- Ge2Si (11-20) (P3m1, #156), 7.9 Å thick hydrogen-passivated film: DFT (r2SCAN) (remark: doubtful: it includes the strain energy of another functional's geometry) surface formation energy with respect to the bulk and H2 molecules 0.269 J/m2
- VTaO4 (I4_1md, #109): MACE-MPA-0 (machine-learned potential) cell volume per atom 12 Å3/atom
- La2TiMoN4 (P-6m2, #187), point defect V_Mo^×, 32 atoms/cell: DFT (LDA) electronic density of states near the Fermi level (within about 0.4 eV) 0.365 states/eV per atom
- TiIrSi2 (100) (Pmn2_1, #31), 3.9 Å slab: DFT-PBE electron work function 4.7 eV
- InGaPSb (Pmm2, #25): DFT (r2SCAN) (remark: doubtful: it includes the strain energy of another functional's geometry) ΔE_mix vs. P-4m2 In2PSb and P-4m2 Ga2PSb 21.84 meV per atom
- ScYAlN3 (P3m1, #156), point defect Pb_Y, on 1 of 4 sublattice sites: mBJ (remark: doubtful) cell spin magnetic moment 0.000 μB, largest local spin magnetic moment μ_spin 0.000 μB
- Cu2STe (P4mm, #99), point defect Sb_S, 6.25% Sb-doped: PBE+D3(BJ) length of lattice vector a 3.684 Å, c 5.455 Å, doped-site bond distance d_avg, averaged over the 4 nearest neighbours 2.672 Å, change in average atomic volume 1.048 %
- Cd2Mg7ZnTe10 (Pm): DFT (LDA) conduction-band effective mass 0.12 m0
- MnCoFeNi5 (P4/mmm, #123): DFT-PBE calculated VBM–CBM gap 0.0 eV
- HfO2 (001) (Pbca, #61), 5.1 Å slab: HSE06@PBE ionization potential (IP) 8.5 eV
- Li2TaNbO6 (11-20) (R-3, #148), 5.2 Å slab: DFT-PBE (remark: doubtful: it includes the strain energy of another functional's geometry) surface energy γ 0.8 J/m2
- α-ZnCl2 (110), 7.8 Å slab: PBE+D3 calculated VBM–CBM gap 3.9 eV
- rock-salt CsCl (Fm-3m, #225): DFT-PBE cell volume per atom 44 Å3/atom; vs observed: volume = 43.24 Å³/atom (diffraction)
- InGaAlP3 (Cm, #8): HSE06@PBE calculated VBM–CBM gap 2.2 eV
- lonsdaleite-type Sn (0001), 11.6 Å thick hydrogen-passivated film: PET-OMAD-S (machine-learned potential) surface formation energy with respect to the bulk and H2 molecules 0.412 J/m2
- Ni3Sn (100) (Pmmn, #59), 6.3 Å slab: DFT (r2SCAN) calculated VBM–CBM gap 0.0 eV; vs observed: bulk Ni3Sn (P63/mmc): band gap = 0 eV (metallic, no gap)
- C49 TiSi2 (001) (Cmcm, #63), 7.1 Å slab: PET-OMAD-S (machine-learned potential) surface energy γ 1.9 J/m2
- OsFeSb3As (Pm, #6): DFT (r2SCAN) electronic density of states near the Fermi level (within about 0.4 eV) 0.261 states/eV per atom
- LiCuPO4 (P-1), N substituting for O (site 3 of 8), 1 in 16: HSE03 (remark: doubtful) calculated widest band gap in the vicinity of the Fermi level 1.808 eV
- Co3Ni2Si10 (C2/m), (001) surface, 8.0 Å film: r²SCAN+rVV10 electron work function 5.2 eV
- WMoS4 (Pmma, #51), 2D sheet, 1L: DFT (LDA) calculated VBM–CBM gap 1.8 eV; vs observed: WMoS4 (alloy, P63/mmc): optical gap = 1.87 eV (1 layer, reflectance contrast at room temperature)
- Al3PAs2 (P3m1, #156), point defect Ge_P, +1.2% biaxial strain in the (0001) plane (cubic {111}), 1 in 4 substituted: PBE0 calculated widest band gap in the vicinity of the Fermi level 1.653 eV, calculated energy separation between the highest filled and lowest empty states 0.000 eV
- CoNiAl2, thin (110)-oriented layer, ~8 Å thick, outermost Al replaced by In: DFT-PBEsol electronic density of states near the Fermi level (within about 0.2 eV) 0.599 states/eV per atom
- W2MoSi6 (C222): DFT (LDA) calculated VBM–CBM gap 0.0 eV
- NaLiO8Cl2 (Amm2): DFT-PBE cell volume per atom 14 Å3/atom
- AlBN2 (P3m1, #156): PBE0@PBE calculated widest band gap in the vicinity of the Fermi level 6.160 eV, calculated energy separation between the highest filled and lowest empty states 6.160 eV
- WMoTe4 (P-6m2, #187), point defect V_Mo^×, pure-element reservoirs, 24-atom supercell: PET-OMat-S (machine-learned potential) (remark: doubtful: it includes the strain energy of another functional's geometry) E_form 2.9 eV
- SnSi5C6 (P3m1, #156), point defect Sn_Si^× (site 4 of 5), pure-element reservoirs, 48-atom supercell: PBE+D3 (remark: doubtful: it includes the strain energy of another functional's geometry) E_form 2.6 eV
- In3GaSe4 (P3m1, #156): vdW-DF2 (remark: doubtful: the gap is so narrow that the bands may be inverted) hole conductivity effective mass (directional harmonic mean) 0.087 m0
- IrPd (11-20) (R-3m, #166), 6.8 Å slab: DFT-PBE electron work function 4.7 eV
- rock-salt RbI, point defect V_I^×, 32 atoms/cell: DFT-PBE cell spin magnetic moment 0.967 μB, largest local spin magnetic moment μ_spin 0.007 μB
- Mg3WO6 (P2_1/c, #14): DFT-PBEsol cell volume per atom 10 Å3/atom